When SrTiO3 (cubic perovskite, Pm-3m) at ambient pressure is measured, the highest zone-centre phonon is 546.1 cm⁻¹ (single crystal, 300 K, FTIR reflectivity). At the GGA-PBEsol level, SrTiO3 [P4mm] (at 3 gigapascals) (remark: without LO-TO splitting) shows a top zone-centre optical mode of 554 cm⁻¹.
According to rSCAN, NbMoSe2Te2 [P2/m] (remark: doubtful: it includes the strain energy of another functional's geometry) has an E_f of -0.52 eV/atom.
According to AM05, Cd4GeSiO8 [P3m1] has an E_f of -1.52 eV/atom.
At the PET-OMat-S (machine-learned potential) level, Ti3WSi8 [Amm2] shows a bulk elastic modulus of 140 GPa.
According to GGA-PBEsol, rock-salt SnAs [Fm-3m] has a calculated band gap E_g of 0.00 eV.
According to MACE-MPA-0 (machine-learned potential), BiMnO3 [P4mm] has a volume per atom of 12.8 Å3/atom.
At the EAM (force field) level, Ti2CuAl [Pmmm] (remark: doubtful: it relaxed to a cell whose proportions differ from the given one's by over 8%) shows a minimum optical phonon frequency ω_min at the Γ point (imaginary modes negative) of 106.2 cm⁻¹.
According to PET-MAD-S 1.6 (machine-learned potential), TaReMo2P4 [Pmm2] (+1% (001) biaxial strain) has a volume per atom of 14.8 Å3/atom.
At the HSE06@PBE level, InAlAs2 [Pmn2_1] shows a calculated band gap E_g of 1.30 eV.
Experiment gives unstrained NbN (P-6m2) a volume of 10.44 Å³/atom (diffraction). At the GGA-PBEsol level, WC-type NbN [P-6m2] (-4.5% biaxial strain in the (0001) plane) shows a volume per atom of 9.8 Å3/atom.
At the GGA-PBEsol level, Ti2CoNi3Si6 [Amm2] (+1% [001] uniaxial strain) shows a volume per atom of 13.6 Å3/atom.
At the PBEsol+D3 level, K3RbSeTe4 [Ima2] shows a calculated band gap E_g of 0.82 eV.
Measurements on LuAgSe2 (P212121) find a density of 7.64 g/cm³ (orthorhombic, AgErSe2 type, X-ray density). At the r²SCAN level, LuAgSe2 [P2_12_12_1] shows an a of 4.149 Å, a b of 6.807 Å, a lattice parameter c of 13.58 Å, a mass per unit volume of 7.637 g/cm^3, a mean nearest-neighbour (NN) spacing of 2.734 Å and a smallest first-neighbour distance of selenium of 2.706 Å.
At the r²SCAN level, ZnIn5 [R32] (+0.5% (0001) biaxial strain) (remark: doubtful) shows a strain energy per atom of 0.122 meV atom⁻¹.
At the HSE level, BaBiSe2Br [I4mm] shows a calculated band gap E_g of 0.00 eV.
At the revPBE level, hexagonal close-packed Ni shows a minimum optical phonon frequency ω_min at the Γ point (imaginary modes negative) of 126.0 cm⁻¹.
At the DFT-LDA level, SrPd2As2 [I4/mmm] (at 4 GPa) shows a relative volume variation of -3.588 %.
According to PET-MAD-S 1.6 (machine-learned potential), TaSi4C5 [R3m] has a volume per atom of 11.1 Å3/atom.
According to GGA-PBE, V3Sb [Pm-3n] (with the lattice vectors of Ta3Sb) (remark: doubtful) has a density of states N(E) averaged over approximately E_F ± 0.2 eV of 0.867 states/eV per atom.
At the GFN1-xTB (tight binding) level, SnGe5Si2 [P3m1] (P3m1-ordered, unlike-pair fraction 10%) shows a ΔE relative to the P3m1 ordered structure (20% unlike pairs) of 10.26 meV atom⁻¹.
When unstrained Ni3Si (Pm-3m) is measured, the Young's modulus is 139.3 GPa. At the GGA-PBE level, Ni3Si [Pm-3m] (on the lattice of Ni3Ge) shows a mean Fermi speed of 1.564 10⁵ m/s, a VRH shear modulus G of 84.36 GPa, a VRH Young's modulus of 214.4 GPa, a C11 of 241.7 GPa, a C12 of 113.2 GPa and a C44 of 101.2 GPa.
At the GGA-PBEsol level, BaAg2In [R-3m] shows a density of states N(E) averaged over approximately E_F ± 0.2 eV of 0.624 states/eV per atom and a mean Fermi speed of 5.066 10⁵ m/s.
At the GGA-PBEsol level, beta-Si3N4 [P6_3/m] (P63 before optimization) shows an energy relative to the P31c phase of -0.32 meV atom⁻¹.
Experiment gives LiC (Immm) a = 3.656, b = 4.834, c = 5.442 Å (single crystal, powder X-ray diffraction, on the paper's own axes) and a density of 1.3 g/cm³ (orthorhombic). At the GGA-PBE level, LiC [Immm] shows an a of 3.626 Å, a b of 4.829 Å, a lattice parameter c of 5.366 Å, a mass per unit volume of 1.339 g/cm^3, a mean nearest-neighbour (NN) spacing of 1.727 Å and a smallest first-neighbour distance of lithium of 2.195 Å.
According to r²SCAN, a sheet of Sn3GeS8 (+3% uniaxial strain along a shortest lattice vector, other dimensions held) has a valence band maximum below the vacuum level of 7.09 eV.
According to GGA-PBE, ZnV2O6 [C2] (+1.5% (001) biaxial strain) has a m_h* (harmonic average over directions) of 2.338 mₑ.
At the r²SCAN level, Mn3IrN [P-4m2] shows a calculated band gap E_g of 0.00 eV.
At the PBE+U level, CaCo3Mn4O12 [Im-3] shows a magnetic moment of 1.05 μ_B/atom.
At the GGA-PBEsol level, MoAg [R-3m] shows a density of states N(E) averaged over approximately E_F ± 0.2 eV of 0.728 states/eV per atom and an energy relative to the P21/m phase of 105.4 meV atom⁻¹.
At the r²SCAN level, TiReGe [P-62m] (under uniaxial strain of +2% in the [11-20] direction, other dimensions fixed) shows a density of states N(E) averaged over approximately E_F ± 0.2 eV of 0.215 states/eV per atom, a strain energy per atom of 6.627 meV atom⁻¹ and a uniaxial stress σ (positive in tension) of 7.158 GPa.
According to GGA-PBEsol, a two-dimensional structure of VSn2S6 has an a of 3.498 Å, a b of 18.73 Å, a mean nearest-neighbour (NN) spacing of 2.453 Å, a z_max − z_min of the atomic positions of 3.015 Å, a smallest first-neighbour distance of tin of 2.533 Å and a longest Sn bond length in the first coordination shell of 2.599 Å.
Experiment gives unstrained SrRuO3 (Pnma) a volume of 12.08 Å³/atom (diffraction). According to GGA-PBEsol, SrRuO3 [Imma] (+3% biaxial strain in the (001) plane) has a volume per atom of 12.3 Å3/atom.